Computed values

Q: What does DFT-PBE give for the (001) surface of PtPdSe2S2 (P21/c) (11.2 Å film)?
A: The calculated E_gap is 0.2 eV.

Task: estimate the SevenNet-l3i5 (machine-learned potential) result for 2H-AlP.
Answer: cell volume per atom 21 A^3/atom

Task: estimate the rev-vdW-DF2 result for Al4P3As (Cm).
Answer: calculated minimum vertical band gap 1.689 eV

Task: estimate the DFT (LDA) result for Pd substituting for Ag in Li3Ag (P63/mmc) (25% Pd).
Answer: electronic DOS in a window of about ±0.4 eV centered on the Fermi energy 0.343 states/eV per atom

Task: estimate the PBE+D3(BJ) result for an ultrathin sheet of ordered W0.5Mo0.5Se2 (C2/m, no. 12) (3 layers).
Answer: calculated E_gap 1.0 eV
Experiment gives W0.5Mo0.5Se2 (monolayer, P63/mmc) an optical gap of 1.63 eV (monolayer, 12 K, photoluminescence).

Q: What does DFT-PBEsol give for ScNbO4 (I-4m2, no. 119)?
A: The mean electronic dielectric constant ε∞ is 5.294, the polarization-averaged long-wavelength refractive index is 2.301 and the birefringence Δn (ne − no) is -0.136.

Q: What does DFT-PBE give for a (10-10) slab of greenockite (CdS) (3.6 Å film)?
A: The valence band maximum below the vacuum level is 5.7 eV.
Experimentally, CdS (P63mc) has an ionisation energy of 7.21 eV.

Task: estimate the DFT-r2SCAN result for Ba5SrGaBiO2 (Pmm2, no. 25).
Answer: average distance from Sr to its 2 nearest neighbors 2.666 Å

Q: What does rVV10 give for an ultrathin sheet of ZrSSe (Cm, no. 8) (2 layers)?
A: The valence band maximum below the vacuum level is 6.1 eV.

Task: estimate the DFT-PBEsol result for Ge on the Ga site in Cd2GaTaP4 (Pmm2, no. 25) (1 in 4).
Answer: energy of substitution 0.6 eV

Task: estimate the WC result for Ta2W2C3N (Fmm2, no. 42).
Answer: ΔH_mix relative to TaWN2 (Pmm2) and TaWC2 (Pmm2) -129.8 meV atom⁻¹

Q: What does DFT-PBE give for the (100) surface of Ga5AsSb4 (Imm2) (6.5 Å film)?
A: The average nearest-neighbour interatomic distance is 2.608 Å, the separation of the film's two opposite outermost atomic planes is 4.965 Å and the shortest interatomic distance is 2.468 Å.

Q: What does PBE+D3 give for a (11-20) slab of ordered Ga0.5Al0.5As (P3m1, no. 156) (4.0 Å film) (remark: doubtful: it includes the strain energy of another functional's geometry)?
A: The surface formation energy is 0.7 J/m².

Task: estimate the RPBE result for a (110) slab of anatase TiO2 (I41/amd, no. 141) (9.3 Å film) (remark: doubtful: it includes the strain energy of another functional's geometry).
Answer: surface formation energy 0.9 J/m²
In experiments on TiO2 (anatase, I41/amd), the mean surface energy is 0.7 J/m².

Task: estimate the DFT-PBE result for ordered Pb2Si0.5Ge0.5 (P4/mmm, no. 123).
Answer: cell volume per atom 31 A^3/atom

Task: estimate the PBE+D3(BJ) result for P on the S site (site 5 of 6) in ordered W0.75Mo0.25S1.5Se0.5 (Pm, no. 6) (1 in 12).
Answer: length of lattice vector a 5.542 Å, cell parameter along the b axis 3.200 Å, unit cell dimension c 12.14 Å, average distance from the dopant site to its 3 nearest neighbors 2.423 Å and lattice volume change on a per-atom basis -1.318 %